DFT results

NiCoSi2 [P4/mmm, tetragonal]
functional: SevenNet-0 (machine-learned potential)
remark: doubtful: it relaxed to a cell whose proportions differ from the given one's by over 8%
enthalpy of formation: -0.40 eV/atom

3R-WS2
functional: r²SCAN+D3(BJ)
unit-cell parameter a: 3.169 Å
lattice parameter c: 18.58 Å
volumetric mass density: 7.641 g/cc
average distance from each atom to its closest neighbor: 2.404 Å
average interlayer spacing: 6.195 Å
lab value: a = 3.149, c = 18.434 Å (3R), density 7.73 g/cm³ (3R)

(100) Hf2LaKO6 surface [Imm2, orthorhombic], film 5.9 angstroms in thickness
functional: PBEsol
electron affinity: 1.56 eV

ordered LaAu3Sn0.5Si0.5Al [C2/m, monoclinic]
functional: PBEsol
density of electronic states g(E) within roughly 0.4 eV on either side of the Fermi level: 0.383 states/eV per atom

Al3Ag [C2/m, monoclinic], neutral v_Al defect (next to 4 Ag and 8 Al), 36-atom host supercell
functional: PBE+D3(BJ)
density of electronic states g(E) within roughly 0.4 eV on either side of the Fermi level: 0.377 states/eV per atom

(11-20) ordered LiTa0.5Nb0.5O3 surface [R-3, rhombohedral], film 5.2 angstroms in thickness
functional: HSE06@PBE
theoretical band gap Eg: 5.34 eV

(110) NiVSi surface [F-43m, cubic], film 3.9 angstroms in thickness
functional: r2SCAN
net spin moment: 0.33 μB per atom

Pb4TlCs3Br12 [Pm, monoclinic]
functional: r2SCAN
remark: doubtful: it includes the strain energy of another functional's geometry
ΔE_mix vs. Pnma CsPbBr3 and Pnma TlPbBr3: 2.289 meV/atom

SiC [I4/mmm, tetragonal], ε_biaxial = +2%, strain plane (001)
functional: PBEsol
unit-cell parameter a: 2.912 Å
lattice parameter c: 3.988 Å

(0001) beta-Si3N4 surface, film 7.3 angstroms in thickness
functional: PBEsol+D3
electron affinity: 3.98 eV
lab value: Si3N4 (amorphous): electron affinity 2.1 eV

Sn2AgCu2Co3 [Pmm2, orthorhombic]
functional: PBE
remark: doubtful
cell volume per atom: 14.8 Å^3/atom

GeSb2STe3 [R3m, rhombohedral], two-dimensional structure, thickness 1 layer
functional: HSE06
theoretical band gap Eg: 0.48 eV

cubic SrF2 [Fm-3m]
functional: PW91
cell volume per atom: 16.7 Å^3/atom
lab value: volume 15.54 Å³/atom (diffraction)

InN, O_N defect, 1 out of 18
functional: r2SCAN
substitution energy E_sub: -2.47 eV

ordered Cd0.5Zn0.5O [Pmm2, orthorhombic], neutral v_Zn defect, biaxially strained by +1% in the (100) plane (ordered-cell indices), supercell of 32 atoms
functional: PBE
remark: doubtful: the moment doesn't fit the electron count, so bands are partly filled on this k-mesh
theoretical largest eigenvalue gap in the neighborhood of the Fermi level: 0.272 eV
theoretical energy gap between occupied and unoccupied states: 0.000 eV

(0001) rhombohedral V2O3 surface, film 9.5 angstroms in thickness
functional: PBEsol+U
remark: doubtful: the run may have ended in a false, metastable or unconverged electronic or spin state
electron work function: 2.84 eV
lab value: V2O3 (R-3c): work function 4.9 eV (photoemission spectroscopy)

SrZn2Sb2 [P-3m1], neutral H interstitial, 30-atom cell, from the pure elements
functional: PBEsol
formation energy E_f: 1.13 eV

(110) NbTiC2 surface [P4/mmm, tetragonal], film 6.6 angstroms in thickness
functional: r2SCAN
electron work function: 3.64 eV

YN, (001)-cut slab, thickness: approx. 7 Å
functional: LDA
VBM depth below vacuum: 3.59 eV

ordered Cs0.75Rb0.25Cl0.5Br0.5 [I4/mmm, tetragonal]
functional: PBE+D3
remark: doubtful
direction-averaged hole mass mh (harmonic mean): 1.834 m_0

Tl2SnCl6 [Fm-3m], (111) surface, 5.9 Å film
functional: PBE
average distance from each atom to its closest neighbor: 2.645 Å
vertical distance between the film's topmost and bottommost nuclei: 2.834 Å
minimum distance between any two atoms: 2.476 Å

LaCoSi, (100) film, about 8 Å thick (on the ordered crystal's own axes), with Ga for the outermost Si
functional: PBE
density of electronic states g(E) within roughly 0.2 eV on either side of the Fermi level: 0.946 states/eV per atom

Sb6SeTe8 [Cm], neutral Se-on-Te antisite (site 4 of 5), 30-atom cell
functional: r²SCAN+D3(BJ)
mean outward displacement of first-shell atoms from the defect site: -0.038 Å
maximum host-atom displacement: 0.062 Å

ZrWS2Se2 [P3m1], Cl substituting for S (next to 3 Zr), 12.5% Cl
functional: LAK
remark: doubtful
density of electronic states g(E) within roughly 0.4 eV on either side of the Fermi level: 0.270 states/eV per atom